First-principles data

Calculations on rhombohedral CsErSe2 (No. 166) with GW (G₀W₀@r²SCAN) (remark: 4f levels left out) yield a theoretical energy band gap of 3.33 eV.
Calculations on rhombohedral InGaAsP (No. 160) with HSE06 yield a theoretical energy band gap of 0.66 eV.
Calculations on beta-elemental tin with r2SCAN yield a theoretical energy band gap of 0.00 eV. As measured, Sn (I41/amd) has a band gap of 0 eV (a metal, no gap).
With r2SCAN, we obtain for orthorhombic LaCoAl4 (No. 63) a theoretical energy band gap of 0.00 eV.